Computed values

HSE12 gives magnesium niobate (space group P-31m, trigonal) a calculated E_gap of 5.2 eV. In the lab, MgNb2O6 (Pbcn) shows an optical gap of 4.2 eV (single crystal, 15 K, optical absorption edge). B3PW91 predicts that Sb2STe2 (space group P2/m, monoclinic) has a calculated E_gap of 0.9 eV. SCAN0 predicts that chromium(II) oxide (space group P42/mmc, tetragonal) has a calculated E_gap of 4.4 eV. r2SCAN meta-GGA gives Al2GeO (space group I-42d, tetragonal) a calculated E_gap of 0.0 eV. DSH predicts that α-NbO2 (space group I41/a) (-0.5% biaxial strain in the (001) plane) has a calculated E_gap of 1.6 eV. As measured, unstrained NbO2 (I41/a) has a band gap of 0.88 eV. HSE06 hybrid DFT gives OsCaF6 (space group R-3m, rhombohedral) (remark: doubtful) a calculated E_gap of 2.1 eV. HSE06+D3 gives carbon dioxide (space group Pa-3, cubic) (at p = 3 GPa) a calculated E_gap of 8.9 eV. DFT-LDA predicts that gamma′-Co3Ti (+1.5% uniaxial strain parallel to [111]) has a calculated E_gap of 0.0 eV. HSE06 hybrid DFT gives Mg4PbS3Se2 (space group I4mm, tetragonal) a calculated E_gap of 1.6 eV. HSE06 hybrid DFT predicts that Ta3NbW2C3 (space group P3m1) has a calculated E_gap of 0.0 eV. r2SCAN-L gives Al5In2Sb6As (space group R3m, rhombohedral) (-4.5% equibiaxial strain in (0001), other strain components zero) a calculated E_gap of 0.3 eV. MN12-SX predicts that ordered MgPbTe0.75S0.25Se (space group P1, triclinic) has a calculated E_gap of 1.4 eV.